DFT results

| formula | space group | system | functional | remark | volume [Å³ per atom] | experimental value |
|---|---|---|---|---|---|---|
| ordered Sn0.25Si0.75C | Amm2 | - | r2SCAN meta-GGA | - | 12 | - |
| 2H delafossite AgAlO2 | - | - | SevenNet-l3i5 (machine-learned potential) | - | 11 | volume 11.09 Å³/atom (diffraction) |
| ZrSn3C4 | P-43m | +1.5% uniaxial strain along [001] | r2SCAN meta-GGA | - | 16 | - |
| Li2VNbO6 | R-3 | - | PET-OMAD-S (machine-learned potential) | - | 10 | - |
| CsKPtF6 | F-43m | +3% uniaxial strain along [111] | DFT (PBE) | - | 21 | - |
| Ga6PAs5 | P3m1 | - | PET-OMat-S (machine-learned potential) | - | 23 | - |
| Hf3Si3N8 | C2 | at 10 GPa | r2SCAN meta-GGA | - | 11 | - |
| Zr3GeO8 | Pmmm | +2% uniaxial strain along [010] | PET-MAD-S 1.6+D3(BJ) (machine-learned potential) | - | 12 | unstrained Zr3GeO8 (I-42m): volume 10.91 Å³/atom (diffraction) |
| SnCl4 | P2/c | - | PET-OMAD-S+D3(BJ) (machine-learned potential) | - | 25 | - |
| beta-GaSe | P6_3/mmc | - | r²SCAN+D3(BJ) | - | 25 | volume 24.24 Å³/atom (diffraction) |
| BaSrMn2O6 | P-6m2 | -2.4% uniaxial strain along [1-100] | MACE-MPA-0 (machine-learned potential) | not the ground state | 14 | - |
| FeCoTe2 | Imm2 | +1.2% biaxial strain in the (001) plane | DFT (PBEsol) | - | 17 | - |
| InS | I4/mcm | - | DFT (PBEsol) | - | 24 | InS (Pnnm): volume 23.29 Å³/atom (diffraction) |
| rock-salt GaSb | - | - | DFT (PBEsol) | - | 23 | - |
| Sr2LaNbO6 | Pmm2 | +1.5% biaxial strain in the (001) plane | DFT (PBEsol) | - | 17 | - |
| ZnSiN2 | R-3m | - | r2SCAN meta-GGA | - | 9 | - |
| InBiGe2P4 | I-4 | - | PET-OMat-S (machine-learned potential) | - | 25 | - |
| ScInO2Se | P2/m | - | DFT (PBEsol) | - | 17 | - |
| HfGeO4 | Pmn2_1 | +0.8% biaxial strain in the (001) plane | PET-MAD-S 1.6 (machine-learned potential) | - | 18 | unstrained HfGeO4 (I41/a): volume 10.34 Å³/atom (diffraction) |
| BaAg2Ga | R-3m | - | DFT (PBEsol) | - | 26 | - |
| hcp Au | P63/mmc | +0.8% biaxial strain in the (11-20) plane | DFT (PBE) | - | 18 | unstrained Au (P63/mmc): volume 17.77 Å³/atom (diffraction) |
| AlB2-type NbB2 | - | - | DFT (PBE) | - | 9 | - |
| ordered GaP0.5As0.5 | F-43m | - | MACE-MPA-0 (machine-learned potential) | - | 22 | - |
| SnTe2O6 | Pa-3 | - | DFT (PBEsol) | - | 17 | - |